Task: estimate the DFT (PBEsol) result for Pd₂Ti₃Hf in P4mm.
Answer: volume per atom 16 Å³/atom

Q: What does MS1 give for K₃F₂Cl in P3̄m1?
A: The volume per atom is 23 Å³/atom.

Measurements on unstrained CdSe (P63mc) find a volume of 28.05 Å³/atom (diffraction).
Q: What does mBEEF give for wurtzite cadmium(II) selenide in P6₃mc (+2% biaxial strain parallel to (101̄0))?
A: The volume per atom is 30 Å³/atom.

Task: estimate the optPBE-vdW result for Zr₂Ge in P4/nmm.
Answer: volume per atom 20 Å³/atom

Task: estimate the PET-MAD-S 1.6 (machine-learned potential) result for zinc(II) oxide in P6₃mc (+1% biaxial strain parallel to (112̄0)).
Answer: volume per atom 12 Å³/atom

As measured, NbSrO3 (Pnma) has a volume of 13.07 Å³/atom (diffraction).
Q: What does DFT (r2SCAN) give for NbSrO₃ in R3̄c?
A: The volume per atom is 13 Å³/atom.

Task: estimate the MACE-MPA-0 (machine-learned potential) result for Pd₃Na₂Se₄ in Fmmm.
Answer: volume per atom 24 Å³/atom

Task: estimate the r2SCAN+D4 result for Ga3AlN3Sb in Cm (+1.2% biaxial strain in the (001) plane).
Answer: volume per atom 14 Å³/atom